DFT results

* simple cubic Bi, starting from the Pm-3m structure: LDA (remark: doubtful) DOS near EF (about ±0.4 eV) 0.580 states/eV per atom
* GeSi3 (R3m), under biaxial strain of -2.4% in the (0001) plane: Tersoff (force field) (remark: without LO-TO splitting) ω_max(Γ) 547 cm⁻¹ [measured: Si0.75Ge0.25 (diamond-type random alloy, Fd-3m): highest zone-centre phonon = 502 cm⁻¹ (film, 300 K, Raman scattering)]
* Al2EuSi2 (P-3m1): r2SCAN+rVV10 largest atomic spin magnetic moment 6.445 μ_B
* cubic ZrSrO3 (Pm-3m): TPSS electron effective mass 0.50 m₀
* MoWSe4 (Pmma): HSE06@PBE calculated lowest direct bandgap 1.506 eV [measured: MoWSe4 (alloy, P63/mmc): smallest direct gap = 1.6 eV (80 K, reflectance)]
* Ge5SnN8 (Pm): PBE (remark: doubtful) mean high-frequency relative permittivity 5.596
* Al6PAs2Sb3 (P3m1): PET-OMat-S (machine-learned potential) volume per atom 26.3 Å³/atom
* TbCo6Ge6 (P6/mmm): PBE unit cell dimension a 5.106 angstrom, c lattice constant 7.852 angstrom